MgCd3Te4 [P-43m] | GGA-PBEsol | average electron effective mass: 0.09 m_e
HHgOF [Pmn21] | HSE | atomic volume: 12.6 Å³/atom [measured: HHgOF (P212121): volume = 12.59 Å³/atom (diffraction)]
Ta3Sn [Pm-3n], uniaxial strain ∥ [111]: +3% | GGA-PBEsol | DOS within ~0.2 eV of EF: 1.039 states/eV per atom | strain energy: 3.050 meV/atom | σ (uniaxial, tension positive): 1.963 GPa
Ti3Ta5 [P4/mmm] | DFT-LDA | DOS within ~0.2 eV of EF: 1.929 states/eV per atom
Ir3CuZn4 [Cmcm] | GGA-PBEsol (remark: doubtful: it relaxed to a cell whose proportions differ from the given one's by over 8%) | DOS within ~0.4 eV of EF: 0.431 states/eV per atom | energy relative to the I4/mmm ordering: -10.05 meV/atom
Pd3Au3In2 [Pmmm] | r²SCAN | maximum first-shell bond length around palladium: 2.926 angstrom
rock salt ZnO [Fm-3m] | r2SCAN0 | calculated E_gap: 3.69 eV [measured: ZnO (hexagonal, P63mc): band gap = 3.3 eV]
MgAuP [P63/mmc], under 12 GPa | vdW-DF2 | atomic volume: 17.4 Å³/atom
TaAg5 [C2/m] | r²SCAN | atomic volume: 17.2 Å³/atom
AgInTeSe [Pc], P1 atomic arrangement with 50% mixed pairs | optPBE-vdW (remark: doubtful: it includes the strain energy of another functional's geometry) | E_f: -0.30 eV/atom
C2Cl4N3As [Cmcm] | rVV10 (remark: doubtful) | hole effective mass mh* harmonically averaged over directions: 1.731 m_e
Hf3Zr2TiAg6 [Cmm2] | HSE | calculated E_gap: 0.00 eV
Mn4Hg2SeTe5 [Cm] | GGA-PBEsol | magnetic moment: 1.65 μ_B/atom
W2MnTe4Se2 [P3m1] | r2SCAN+rVV10 (remark: not the ground state) | unit cell dimension a: 3.532 angstrom | cell parameter along the c axis: 20.78 angstrom | ρ: 8.072 g/cc | mean nearest-neighbour (NN) spacing: 2.655 angstrom
TiPdHg2 [P4/mmm] | AM05 (remark: not the ground state; doubtful) | ⟨vF⟩: 2.984 10⁵ m/s
TiSe2 [Pa-3] | HSE06+D3(BJ) (remark: doubtful: it includes the strain energy of another functional's geometry) | ΔE vs. 1T structure: 327.4 meV/atom